DFT results

Sc4Ru3Si (P4/mmm) was studied in r²SCAN, where its heat of formation equals -0.67 eV per atom.
Within r²SCAN+SOC, a neutral vacancy on the strontium sublattice (VSr) in SrCa3Zn2 (P4mm) (24 atoms per supercell, pure elements as reference) is found to have a ΔE_f of 1.54 eV.
Ir substituting for Rh (site 2 of 2) in La8Rh5Ag (I-4) (1 in 10) was studied in r²SCAN+SOC (remark: doubtful: it includes the strain energy of another functional's geometry), where its substitution energy equals -0.05 eV.
Within LDA, Cd3TeSe2 (C2) (remark: doubtful: it includes the strain energy of another functional's geometry) is found to have a mixing energy relative to CdTe and CdSe in the P3121 structure of 10.09 meV per atom.
Within MS1, hafnium at the scandium position (HfSc) (15-fold site) in Sc2Ni12P7 (P-6) (sublattice concentration 1/4) (remark: doubtful: it includes the strain energy of another functional's geometry) is found to have a substitution energy of 0.53 eV.
Within HSE06, the (110) surface plane of BaCa2Mg (P4/mmm) (thickness t = 8.3 Å) (remark: doubtful: it includes the strain energy of another functional's geometry) is found to have a specific surface energy of 0.39 J m⁻².
Cadmium at the gallium position (CdGa) (site 1 of 2) in In3Ga2Al3As8 (Cm) (sublattice concentration 1/6) was studied in r²SCAN, where its unit cell dimension a equals 7.152 Å, its lattice constant b equals 4.130 Å, its c lattice constant equals 27.24 Å, its avg. dopant–NN distance (4 neighbors) equals 2.628 Å and its volume change per atom equals 0.720 %.
Within LDA, the (11-20) surface of Hf4InC2Sb (P-6m2) (8.3 Å film) is found to have a vacuum work function of 3.60 eV.
A neutral vacancy on the silver sublattice (VAg) (16-fold site) in CaAg5 (F-43m) (24-atom host supercell, Ca-rich regime) was studied in AM05 (remark: doubtful: a label or description may not fit the structure that was computed), where its ΔE_f equals 0.94 eV.
Ag2Zn3Ga2 (C2/m) was studied in r²SCAN, where its D(E) averaged from about 0.2 eV below to about 0.2 eV above E_F equals 0.276 states/eV per atom.
Within PBEsol, the (11-20) surface plane of LaRhCuZn (R3m) (thickness t = 8.5 Å) is found to have a vacuum work function of 3.65 eV.
In4Sn5 (I4/mmm) was studied in vdW-DF2 (remark: doubtful), where its D(E) averaged from about 0.4 eV below to about 0.4 eV above E_F equals 0.465 states/eV per atom.
Gadolinium at the niobium position (GdNb) (12-fold site) in Nb5Se4 (I4/m) (sublattice concentration 1/15) was studied in PBEsol+U, where its D(E) averaged from about 0.4 eV below to about 0.4 eV above E_F equals 0.577 states/eV per atom, its spin polarisation near the Fermi level equals -1.04 %, its total spin magnetic moment of the cell equals 7.154 μ_B and its max. atomic spin moment m_s equals 6.929 μ_B.
Within r²SCAN, zirconium at the tantalum position (ZrTa) in TaNbMo2 (P4/mmm) (sublattice concentration 1/8) is found to have a D(E) averaged from about 0.4 eV below to about 0.4 eV above E_F of 0.730 states/eV per atom.
A slab model of the (001) surface of YZn3 (approx. thickness 10 Å, Hg instead of the outermost Zn) was studied in r²SCAN, where its vacuum work function equals 3.64 eV.
Within HSE12s, the (100) surface plane of VSiSb (P4/nmm) (thickness t = 3.5 Å) is found to have a magnetic moment of 0.67 μB per atom.
Within WC, the (11-20) surface plane of MgHg3ZnTe5 (R3m) (thickness t = 9.1 Å) (remark: doubtful: it includes the strain energy of another functional's geometry) is found to have a specific surface energy of 0.26 J m⁻².
Within r²SCAN+rVV10, NbSn2 (I4/mcm) is found to have a calculated E_gap of 0.00 eV. In experiments on NbSn2 (Fddd), the band gap is 0 eV (a metal, no gap).
Within SOGGA, the (110) surface plane of L21 TiPd2Al (thickness t = 6.6 Å) is found to have a calculated E_gap of 0.00 eV.
CdSnO3 (R3c) was studied in PBEsol (remark: doubtful), where its static dielectric constant equals 16.3.
Within rVV10, a neutral Zr vacancy in Hf2Zr2NbS10 (P-3m1) (45-atom cell, from the pure elements) (remark: doubtful: the cells may differ in a second way, such as a distortion that only some of them made, so their differences needn't come from the stated change) is found to have a ΔE_f of 7.01 eV.
The (11-20) surface plane of Hf2PdNi3Al2 (P3m1) (thickness t = 10.2 Å) was studied in HSE06, where its D(E) averaged from about 0.2 eV below to about 0.2 eV above E_F equals 0.453 states/eV per atom.
Within PBEsol+DMFT, a (100) film of CsVS3 (about 10 Å thick (on the ordered crystal's own axes)) is found to have a calculated E_gap of 0.00 eV.
Tantalum at the hafnium position (TaHf) (site 4 of 4) in Hf4ZrS2Se8 (P3m1) (sublattice concentration 1/12) was studied in mTASK (remark: doubtful), where its calculated largest energy gap near the Fermi level equals 0.506 eV.
Within HISS, molybdenum at the titanium position (MoTi) in C49-TiSi2 (Mo doping level: 25%) is found to have a D(E) averaged from about 0.4 eV below to about 0.4 eV above E_F of 0.291 states/eV per atom.
Within r²SCAN, the (010) surface plane of SrZn2Sn2 (P21/m) (thickness t = 9.0 Å) is found to have a D(E) averaged from about 0.2 eV below to about 0.2 eV above E_F of 0.293 states/eV per atom.
Within HSE06, niobium at the molybdenum position (NbMo) (site 2 of 4) in Ta2Mo3 (P4/mmm) (Nb doping level: 8.33%) is found to have a D(E) averaged from about 0.4 eV below to about 0.4 eV above E_F of 0.573 states/eV per atom.
Silicon at the phosphorus position (SiP) (site 2 of 2) in RbP2H3O6 (P-1) (sublattice concentration 1/4) was studied in PBEsol, where its substitution energy equals 0.91 eV.
Within HSE06, nitrogen at the tellurium position (NTe) in rock-salt SnTe (sublattice concentration 1/16) (remark: doubtful: it includes the strain energy of another functional's geometry) is found to have a substitution energy of 2.61 eV.
The (11-20) surface of YHfP2 (R-3m) (3.8 Å film) was studied in PBEsol, where its specific surface energy equals 1.51 J m⁻².
The (100) surface plane of LaRhNiSnAs (P4/nmm) (thickness t = 8.6 Å) was studied in r²SCAN, where its D(E) averaged from about 0.2 eV below to about 0.2 eV above E_F equals 0.727 states/eV per atom.
A neutral gallium-on-aluminum antisite (GaAl) (site 5 of 5) in GaAl5P2As4 (P3m1) (simulation box of 48 atoms) was studied in PBEsol, where its calculated largest energy gap near the Fermi level equals 1.239 eV and its calculated occupied-unoccupied gap equals 1.239 eV.